Calculated properties

## La4Ge2SSe in Cmmm, at 1 GPa
PET-OMAD-S (machine-learned potential) results
cell volume per atom: 27.5 A^3/atom

## O in P42/mnm
LDA results
cell volume per atom: 14.5 A^3/atom

## BaSnZrTiO6 in P4mm, #99, (001) biaxial strain, ε = -0.75%
MACE-MPA-0 (machine-learned potential) results
cell volume per atom: 14.7 A^3/atom

## ordered Hf0.5Ti0.5TaO4 in P2/m, #10, P = 7.5 GPa
r²SCAN results
cell volume per atom: 11.4 A^3/atom

## intermetallic Ta7Mo in P4/mmm, #123, (001) biaxial strain, ε = -1%
EAM (force field) results
cell volume per atom: 17.5 A^3/atom

## Ga2TaNbO8 in Cmmm, at 6 GPa
mBEEF results
cell volume per atom: 10.6 A^3/atom

## intermetallic Mo4IrPt2Ni in Amm2, #38
r²SCAN results
cell volume per atom: 14.7 A^3/atom

## ordered SnHgSe1.5Te0.5 in R3m, #160
PBEsol results
cell volume per atom: 30.5 A^3/atom

## Ca3GeSe4 in P4/mmm
r²SCAN results
cell volume per atom: 25.4 A^3/atom

## ordered Cd0.75Hg0.25S in R-3m, #166
SevenNet-l3i5 (machine-learned potential) results
cell volume per atom: 21.1 A^3/atom

## potassium palladium silver oxide K5PdAgO2 in P4/mmm, #123, uniaxial strain ∥ [001]: +2%
HSE06 results
cell volume per atom: 30.0 A^3/atom

## InAlS2Se in Cmc21, #36, (010) biaxial strain, ε = -1.5%
rev-vdW-DF2 results
cell volume per atom: 23.2 A^3/atom

## RePtS2Se2 in Cm, #8
rev-vdW-DF2 results
cell volume per atom: 19.6 A^3/atom

## intermetallic TaRhCu2Ni2 in Imm2, #44
r²SCAN results
cell volume per atom: 12.2 A^3/atom

## SrPbMgH6 in P3m1
r²SCAN results
cell volume per atom: 12.4 A^3/atom

## potassium iron oxide K3FeO4 in I4/mmm, #139
PBEsol results
cell volume per atom: 17.2 A^3/atom
expt.: K3FeO4 (Pnma): volume 17.15 Å³/atom (diffraction)

## ordered Hf0.75Zr0.25PdGe in Pm, #6
PBE0 results
cell volume per atom: 16.8 A^3/atom

## HfSi3C4 in Amm2, #38, Amm2 configuration
HSE06 results
cell volume per atom: 11.6 A^3/atom

## Tl2RhF6 in Fm-3m, -3% uniaxial strain along [110]
PET-OMat-S (machine-learned potential) results
cell volume per atom: 18.4 A^3/atom

## ordered Hf0.5Zr0.25Ti0.25O2 in P-42m, #111
MACE-MPA-0 (machine-learned potential) results
cell volume per atom: 11.0 A^3/atom

## intermetallic Ag2Cu4Al in R3m, #160
PBEsol results
cell volume per atom: 13.6 A^3/atom

## manganese palladium bismuth antimonide Mn2Pd12BiSb in I4/mmm, #139, non-spin-polarized
r²SCAN results
cell volume per atom: 15.4 A^3/atom

## Pb6S5Se in C2/m, #12, uniaxial strain ∥ [100]: +0.8%
HSE06 results
cell volume per atom: 27.1 A^3/atom

## RaMnTeO6 in P312, #149, P = 6 GPa
HSE06 results
cell volume per atom: 14.3 A^3/atom

## ordered BeSiP1.5As0.5 in P1, #1, P1 ordering, 58% unlike pairs
HSE06 results
cell volume per atom: 17.1 A^3/atom

## ZrTiIr4Cu2 in P4/mmm
SevenNet-l3i5 (machine-learned potential) results
remark: doubtful: it relaxed to a cell whose proportions differ from the given one's by over 8%
cell volume per atom: 14.9 A^3/atom

## ordered LaAs0.8P0.2 in R-3m, #166
r²SCAN results
cell volume per atom: 29.4 A^3/atom

## indium oxide In2O3 in C2/m, #12, P = 4 GPa
r²SCAN results
cell volume per atom: 12.1 A^3/atom
expt.: In2O3 (R-3c) at ambient pressure: volume 12.61 Å³/atom (diffraction)

## La2Se2HF in P-6m2
LDA results
cell volume per atom: 19.3 A^3/atom

## ordered Ni2Si0.5Ge0.5 in Pmn21, #31
PBEsol results
cell volume per atom: 11.1 A^3/atom

## intermetallic BaZnAlGa2 in Imm2, #44
PET-OMAD-S (machine-learned potential) results
cell volume per atom: 21.4 A^3/atom

## ordered FeSn0.5Si0.5 in P4/mmm, #123
PBEsol results
cell volume per atom: 12.5 A^3/atom